At the HSE06@PBE level, FeSi-type OsSi (space group P213) shows a calculated minimum direct band gap of 1.112 eV. As measured, it has a band gap of 0.34 eV (cubic FeSi type, 300 K).
According to revTPSS, alpha-cristobalite SiO2 (space group P41212) (+1% uniaxial strain along [110]) has a calculated minimum direct band gap of 5.835 eV. As measured, unstrained SiO2 (P42/mnm) has an optical gap of 8.75 eV (single crystal, 290 K, optical absorption threshold).
At the r2SCANh level, rock-salt ScN shows a calculated minimum direct band gap of 1.966 eV. Experimentally, it has a smallest direct gap of 2.1 eV (rock-salt).
According to HSE06@PBE, orthorhombic KNaS (space group Pnma) has a calculated minimum direct band gap of 3.681 eV.
At the GLLB-SC level, a two-dimensional structure of WSSe (+4% uniaxial strain along a shortest lattice vector, other dimensions held) shows a calculated minimum direct band gap of 1.851 eV.
At the HSE06 level, trigonal HfSSe (space group P3m1) shows a calculated minimum direct band gap of 2.388 eV.
At the HSEsol level, a two-dimensional structure of HfTi2Se6 (+2.4% uniaxial strain in its plane, at right angles to a shortest lattice vector, other dimensions held) (remark: doubtful: the step to a band edge, which was taken from another method's bands, may not hold here) shows a calculated minimum direct band gap of 0.743 eV.
According to r2SCAN, fluorite-type MgF2 (at 16 GPa) has a calculated minimum direct band gap of 8.916 eV. As measured, MgF2 (P42/mnm) at ambient pressure has a band gap of 12.2 eV.
At the GW (G₀W₀@PBEsol) level, orthorhombic LiC (space group Immm) shows a calculated minimum direct band gap of 5.564 eV.
At the PBEsol level, trigonal InGaPAs (space group P3m1) shows a calculated minimum direct band gap of 0.266 eV.
At the GW (G₀W₀@PBEsol) level, rhombohedral Li2TaNbS6 (space group R3) (-2% biaxial strain in the (0001) plane) shows a calculated minimum direct band gap of 1.477 eV.
At the PBE0@PBE level, trigonal InAlN2 (space group P3m1) (-4.5% uniaxial strain along [0001], other dimensions held) shows a calculated minimum direct band gap of 3.081 eV. In the lab, Al0.5In0.5N (alloy, wurtzite, P63mc) shows an optical gap of 2.56 eV (film, sputtered on sapphire, degenerate n-type 10^20-10^21 cm-3, Burstein-Moss shifted).